Calculated properties

Calculations on MgCd2GeTe2Se2 (space group #160) with MPB, on r2SCAN+rVV10 with the gap of HSE06 yield a minimum waveguide pitch (two guides, λ = 1550 nm) of 1019 nm.
Calculations on CdZnO2 (space group Pna21) with HSE yield a computed VBM–CBM gap of 1.60 eV.
With r²SCAN, we obtain for Be2B2O5 (space group #60) an E_f of -2.69 eV/atom.
With Boltzmann equation in r2SCAN, we obtain for Cu2Pt4SiB2S10 (space group Pmna) a fraction of the phonon thermal conductivity carried by interband tunneling at room temperature (r2SCAN BTE) of 2.63 %, an average frequency-normalised phonon broadening at room temperature at the r2SCAN level of 0.8 % and an average lattice thermal conductivity at room temperature from the Boltzmann transport equation with r2SCAN of 13.21 W/mK.
Calculations on Al2Te5 (space group I4/m) with HSE yield a computed Eg^dir of 2.01 eV.
With r2SCAN+rVV10, we obtain for Ta3S2 (space group #39) a net spin moment of 0.00 μB/atom.
Calculations on the (20-23) surface of WP (space group P63/mmc) with r²SCAN yield a surface energy per unit area of 1.70 J m-2.
Calculations on YGe2Si (space group #63) with r2SCAN+rVV10 yield a B0 of 86 GPa.
With r2SCAN's bands fitted to HSE06's (with spin-orbit coupling), we obtain for Y2Bi2O7 (space group #4) an input bandgap (HSE06+SOC) of 2.39 eV.
Calculations on cubic aluminium phosphide with HSE yield a volume per atom of 20.6 Å³ per atom.
Calculations on YAgO2 (space group #14) with r²SCAN yield a largest eigenvalue of κ_lat (r2SCAN, phonon BTE, T = 300 K) of 4.35 W/mK and a ratio of lattice thermal conductivity to coefficient of linear thermal expansion at room temperature (r2SCAN) of 0.58 MW/m.
With r2SCAN+rVV10, harmonic, we obtain for trifluorosulfonium tetrafluoroborate ((SF3)(BF4)) (space group #160) a min. optical phonon freq. at Γ (DFT-r2SCAN, neg. if imag.) of 16 cm⁻¹, an ω_max(Γ) (r2SCAN, no LO-TO splitting) of 1133 cm⁻¹, a lowest r2SCAN phonon frequency at zone-boundary points q = G/2 (negative if imaginary) of 22 cm⁻¹, a frequency of the leading phonon instability in r²SCAN (negative, 0 if no mode is unstable) of 0 cm⁻¹, a highest r2SCAN phonon frequency of 1187 cm⁻¹ and an average phonon frequency ⟨ω⟩ calculated with r2SCAN of 426 cm⁻¹.
With HSEsol, we obtain for Be6Al4Si8C11N4 (space group #156) a net spin moment of 0.00 μB/atom.
Calculations on a (110)-oriented surface of Fe2CoNi (space group #47) with r²SCAN yield a surface energy per unit area of 2.05 J m-2.
Calculations on Cu2CdGeTe3S (space group #8) with r2SCAN+rVV10 yield a largest eigenvalue of κ_lat (r2SCAN, phonon BTE, T = 300 K) of 4.30 W/mK.
With r2SCAN+rVV10, we obtain for Te3Se4 (space group #166) a current spin polarisation (positive for majority spin) of 0.00 %, an RMS Fermi velocity vF,rms of 12.20 10⁵ m/s, a minimum directional plasma frequency of 7.81 eV, a ρλ figure of merit of 7.4 10⁻¹⁶ Ω m², a product of bulk resistivity and mean free path along the most favourable axis of 6.7 10⁻¹⁶ Ω m² and a resistivity × electron MFP, worst axis of 9.8 10⁻¹⁶ Ω m².
Calculations on GeNb2O6 (space group Pbcn) with HSE yield a computed Eg^dir of 3.26 eV, a bandgap calculated with spin–orbit coupling (SOC) of 3.21 eV, a volumetric mass density of 5.21 g/cm³ and a decomposition energy (negative if stable) of 106 meV/atom.
Calculations on LiBa3Zn2Si3 (space group P-62m) (spin-orbit: if heavy) with r2SCAN with the coupling to phonons yield an electronic heat capacity coefficient calculated with r2SCAN, after any correction for spin-orbit interaction of 8.82 mJ/(mol K²).
With r²SCAN, we obtain for Ba4La2Zn (space group #139) a volumetric mass density of 4.33 g/cm³, a cohesive energy of 2.54 eV/atom and a D(EF) of 0.61 per eV per atom.
Calculations on Si13F42 (space group #6) with r²SCAN yield a computed Kane energy at the minimum direct band gap of 2.70 eV.
With HSE, we obtain for BaCaTaN3 (space group Cc) a computed VBM–CBM gap of 3.42 eV.
Calculations on KNaSi2 (space group I41/acd) with r²SCAN yield a shear modulus of elasticity of 11 GPa and a Young's modulus of elasticity of 28 GPa.
Calculations on KVO3 (space group Pma2) with HSE yield a computed VBM–CBM gap of 4.71 eV. Experimentally, KVO3 (Pbcm) has a band gap of 3.1 eV (powder, 295 K, diffuse reflectance).
Calculations on BeAlTiO3(BO3) (space group #146) (temperature: 300) with Boltzmann equation in r2SCAN+U yield a Tr(κph)/3 at room temperature from the phonon Boltzmann equation at the r2SCAN+U level of 15.65 W/mK, a r2SCAN+U BTE phonon thermal conductivity κph in the direction of poorest heat conduction at room temperature of 13.79 W/mK, a ratio of maximum to minimum directional lattice thermal conductivity at room temperature from the Boltzmann transport equation with r2SCAN+U of 1.20, a mean phonon Γ/ω at room temperature (r2SCAN+U BTE) of 0.88 % and a wave-like tunneling fraction of the lattice thermal conductivity at room temperature from the Boltzmann transport equation with r2SCAN+U of 1.90 %.